compound, space group, system, method, remark, result, lab value
Pt1 Se1, Fm-3m, -, WC, -, single-crystal elastic constant C44 10.47 GPa; Hill-averaged Poisson ratio 0.400, -
Al1 Ga1 P2, P3m1, -, DFT-PBEsol, -, single-crystal elastic constant C33 180.6 GPa; single-crystal elastic constant C44 38.59 GPa; Hill-averaged Poisson ratio 0.265; Vickers hardness predicted by an empirical model 7.218 GPa; longitudinal wave velocity of the polycrystalline aggregate 6.783 km s⁻¹; vt (polycrystal) 3.838 km s⁻¹, -
Al1 Li1 Lu4 Se8, F-43m, -, DFT-PBEsol, -, V/N 25.3 Å³ per atom, -
Bi3 Ge1 Sb1 Se7, P3m1, -, rev-vdW-DF2, -, E_form -0.35 eV atom⁻¹, -
B2 Fe3 Ni1, Cmcm, -, DFT-r2SCAN, -, E_form -0.23 eV atom⁻¹, -
InBiNi2O6, R3, -, DFT-PBEsol, -, DOS within ~0.2 eV of EF 0.493 states/eV per atom, -
In1 Mo1 S8 Sn1 Y1, I-4m2, -, DFT-PBEsol, -, V/N 24.7 Å³ per atom, -
N4 Ti3 Zr1, Cmmm, -0.8% biaxial strain in the (001) plane, GFN1-xTB (tight binding), -, V/N 9.2 Å³ per atom, -
L10 TiRh, -, -3% biaxial strain in the (110) plane, DFT-PBE, -, lattice constant a 2.974 Å; lattice parameter c 3.313 Å; crystal density 8.565 g/cm3; mean NN distance 2.620 Å; minimum first-shell distance around Ti 2.620 Å; distance from Ti to its farthest first-shell neighbor 2.974 Å, "unstrained TiRh (P4/mmm): a = 2.988, c = 3.35 Å (diffraction); unstrained TiRh (phase not stated): density 8.31 g/cm³"
corundum-type gallium sesquioxide, -, +1.5% biaxial strain in the (0001) plane, PET-MAD-S 1.6 (machine-learned potential), -, "E_strain 6.404 meV atom⁻¹; average in-plane normal stress (+ tensile, − compressive) 6.948 GPa", -
ScGe2TaO6, P4/mmm, -, DFT-PBEsol, -, lattice constant a 3.971 Å; lattice parameter c 8.037 Å; crystal density 6.119 g/cm3; mean NN distance 2.096 Å, -
Ti, P6/mmm, +1.6% biaxial strain in the (11-20) plane, DFT-r2SCAN, -, V/N 17.4 Å³ per atom, unstrained Ti (P63/mmc): volume 17.66 Å³/atom (diffraction)
Er1 Hf1, P-6m2, -, PET-OMat-S (machine-learned potential), -, softest optical mode frequency at q = 0 (negative if unstable) 81.59 cm⁻¹, -
fcc nickel, -, -, DFT-PBE, -, magnetic moment per atom 0.64 μB/atom, saturation moment per atom 0.606 μB (extrapolated to 0 K)
VHf2NbO8, Cmm2, -, DFT-r2SCAN, -, magnetic moment per atom 0.17 μB/atom, -
9R Li, R-3m, -, BLYP, -, V/N 19.5 Å³ per atom, "volume 21.06 Å³/atom (20 K, diffraction)"
Ni1 Ru1 Si2, P21, -, DFT-PBE, -, modulus of rigidity (Hill average) 95.02 GPa; E_Hill 247.7 GPa; Hill-averaged Poisson ratio 0.303; longitudinal wave velocity of the polycrystalline aggregate 6.799 km s⁻¹; vt (polycrystal) 3.612 km s⁻¹; Debye temperature derived from elastic moduli 520.5 K, -
Sn4Ge7Si, P3m1, -, PET-OMAD-S (machine-learned potential), without LO-TO splitting, highest optical phonon frequency at Γ 352 cm⁻¹, -
Co1 Cr1 O3, R32, -, DFT-PBE, doubtful, hole conductivity effective mass (directional harmonic mean) 7.001 m_0, -
Cu2 Ge1 Li4 Sb1, P-4m2, +1.2% biaxial strain in the (100) plane, DFT-PBE, -, lattice parameter c 6.305 Å; crystal density 4.885 g/cm3; mean NN distance 2.628 Å; minimum first-shell distance around Ge 2.583 Å; distance from Ge to its farthest first-shell neighbor 2.619 Å; εzz (z normal to the (100) plane) -0.421 %, -
InB4N5, R3m, -, PET-MAD-S 1.6 (machine-learned potential), without LO-TO splitting, highest optical phonon frequency at Γ 1167 cm⁻¹, -
Cd1 Se2 Zn1, P3m1, -, GW (G0W0@PBE), -, calculated band gap 1.58 eV, "Cd1 Se2 Zn1 (alloy, F-43m): band gap 2.1 eV (experimental value quoted from Adachi's 2009 compilation)"
Mo1 N2 Zr1, P-3m1, +1% uniaxial strain along [1-100], DFT-PBE, -, V/N 11.2 Å³ per atom, -
C2 Co3 Fe3 Mg2, P-4m2, -, LAK, -, calculated band gap 0.00 eV, -
Ge1 Si7, I-42m, -, GFN1-xTB (tight binding), -, V/N 22.3 Å³ per atom, -
Al1 I8 Mg2 Tl1, Cmmm, -, DFT-PBE, -, calculated band gap 0.38 eV, -
Cu2 Na2 O6 Te1, C2/m, -, DFT-PBEsol, -, lattice constant a 5.800 Å; lattice parameter b 8.648 Å; lattice parameter c 5.986 Å; crystal density 4.827 g/cm3; mean NN distance 2.011 Å; conventional unit cell angle β 114.6 degrees, "a = 5.706, b = 8.675, c = 5.938 Å (single crystal, single-crystal X-ray diffraction, on the paper's own axes)"
potassium orthostannate, P-43m, -, DFT-PBEsol, -, me* 0.45 m_0, -
O5 Ti1 W1, Pmc21, -, PET-OMat-S (machine-learned potential), -, softest optical mode frequency at q = 0 (negative if unstable) 31.74 cm⁻¹, -
PbMnI4, R-3m, on the lattice of PbCdI4, PBE+D3(BJ), -, magnetic moment per atom 0.83 μB/atom, -
Al1 As1 Ga1 P3, P3m1, -, GFN1-xTB (tight binding), without LO-TO splitting, highest optical phonon frequency at Γ 407 cm⁻¹, -
corundum-type diindium trioxide, R-3c, -, r²SCAN+D3(BJ), doubtful, hole conductivity effective mass (directional harmonic mean) 1.663 m_0, -